DFT results

Compound & Space group & System & Theory & Remark & Cell volume per atom [Å^3/atom] & expt. \\
\hline
zircon-type ScPO4 & - & -1.5% uniaxial deformation along [110] & PET-MAD-S 1.6 (machine-learned potential) & - & 10.5 & unstrained ScPO4 (I41/amd): volume = 10.43 Å³/atom (diffraction) \\
ordered Cd0.5Hg0.5Se0.5Te0.5 & P3m1 & - & PBE+D3(BJ) & - & 32.2 & - \\
TiNb3 & P2/m & - & MACE-MPA-0 (machine-learned potential) & - & 18.0 & - \\
Nd2NiSn3 & P6/mmm & - & DFT-PBE & - & 25.9 & - \\
TiBiFe2O6 & R3 & external pressure of 6 GPa & DFT-PBEsol & not the ground state & 11.0 & - \\
ordered In0.25Ga0.75Se & P3m1 & - & DFT (LDA) & - & 24.9 & - \\
SiC & R-3m & - & optB88-vdW & - & 11.1 & SiC (R3m): volume = 10.33 Å³/atom (diffraction) \\
Cu2O & Pn-3m & (001) in-plane biaxial strain of +2.4% & rigid-ion Morse (force field) & - & 12.9 & unstrained Cu2O (Pn-3m): volume = 12.97 Å³/atom (diffraction) \\